Simulation summary

Li2Ge4O9 in Pca21, No. 29
functional: HSE06
average volume per atom: 11.5 Å³/atom
experiment: volume 11.36 Å³/atom (150 K, diffraction)

PbBPO5 in P3121, No. 152, -1.2% biaxial strain parallel to (10-10)
functional: PBEsol
average volume per atom: 11.7 Å³/atom
experiment: unstrained PbBPO5 (P3121): volume 11.55 Å³/atom (diffraction)

CdSnSTe in R3m
functional: SevenNet-l3i5 (machine-learned potential)
average volume per atom: 26.6 Å³/atom

As4GeS8 in F-43m, No. 216, at a pressure of 4.5 GPa
functional: PBEsol
average volume per atom: 20.2 Å³/atom

Cu6Sn in R-3m, +0.75% biaxial strain in the (10-10) plane
functional: SevenNet-0 (machine-learned potential)
average volume per atom: 13.4 Å³/atom

Mg2ScNbO6 in Fm-3m, No. 225
functional: SCAN+rVV10
average volume per atom: 12.4 Å³/atom

CdSn2Se2Te in I4/mmm, No. 139
functional: LDA
average volume per atom: 26.4 Å³/atom

CuSiO3 in Pmma, No. 51, -1.6% biaxial strain parallel to (001)
functional: PET-OMat-S+D3(BJ) (machine-learned potential)
remark: not the ground state
average volume per atom: 11.4 Å³/atom
experiment: unstrained CuSiO3 (R-3): volume 15.50 Å³/atom (diffraction)

ordered Mg6ZnIn1.5Ga0.5 in P-6, No. 174, +2% biaxial strain parallel to (10-10)
functional: r²SCAN
average volume per atom: 21.4 Å³/atom

Co2CuAl in P4/mmm
functional: r²SCAN
remark: doubtful
average volume per atom: 11.4 Å³/atom

CsMnFeCl6 in P312, No. 149
functional: HSE06
remark: not the ground state
average volume per atom: 31.6 Å³/atom

RhPdP in P4/nmm
functional: r²SCAN
average volume per atom: 14.4 Å³/atom

CaScAl6 in P4/mmm, No. 123
functional: PET-OMat-S (machine-learned potential)
average volume per atom: 18.5 Å³/atom

antiperovskite Sr3SnO, -3% biaxial strain parallel to (001)
functional: MACE-MPA-0 (machine-learned potential)
average volume per atom: 26.3 Å³/atom

SrIrFe in Imma, No. 74
functional: r²SCAN
average volume per atom: 18.8 Å³/atom

CdGeIn2O5 in P3m1, No. 156
functional: rev-vdW-DF2
average volume per atom: 13.6 Å³/atom